formula; space group; system; theory; calculated band gap [eV]; observed
K2NiF4-type Sr2TiO4; -; +1% strain applied along the [100] axis; revTPSS; 2.08; unstrained Sr2TiO4 (K2MgF4-type layered perovskite, I4/mmm): band gap = 3.46 eV (powder, diffuse reflectance spectroscopy)
Ta2NbN3; P-6, No. 174; -3.6% isotropic strain within the (0001) plane; PBE; 0.00; -
Cd4SSe2Te; P3m1; -; PBE0; 1.61; -
GaAlB2N4; Cm, No. 8; Cm atomic arrangement with 46% mixed pairs; HSE06@PBE; 5.27; -